Computed values

Formula & Symmetry & Case & Theory & Result & observed \\
\hline
V2Nb2CN & P3m1 & - & MACE-MPA-0 (machine-learned potential) & mean atomic volume 12.3 Å3/atom & - \\
FeCoPt6Ni6 & Cm & - & MACE-MPA-0 (machine-learned potential) & mean atomic volume 13.4 Å3/atom & - \\
Ga₄GeSb₂Te & Fmm2 & Fmm2 ordering & r²SCAN & effective mass of electrons 0.03 m0 & - \\
O₃U & P6/mmm & - & r2SCAN+rVV10 & mean atomic volume 13.5 Å3/atom & O3U (Pm-3m): volume = 17.82 Å³/atom (diffraction) \\
NiNb2S4Se2 & C2/m & - & rVV10 & formation energy per atom -0.85 eV atom⁻¹ & - \\
Er₂In₂La₂O & I4/mmm & - & r²SCAN & mean atomic volume 27.2 Å3/atom & - \\
ordered K₀.₆Na₀.₄Br & I4/mmm & same cell size and shape as K₃In₂Br₅ & rSCAN & effective mass of electrons 0.39 m0 & - \\
Ag₂CsSe₂Tl & P3̄m1 & - & GAM & direction-averaged hole mass m_h (harmonic mean) 0.613 m0; isotropic shear modulus μ (Hill approximation) 11.32 GPa; polycrystalline Young's modulus (Hill) 29.12 GPa; elastic stiffness constant C11 49.70 GPa; elastic stiffness constant C12 22.43 GPa & - \\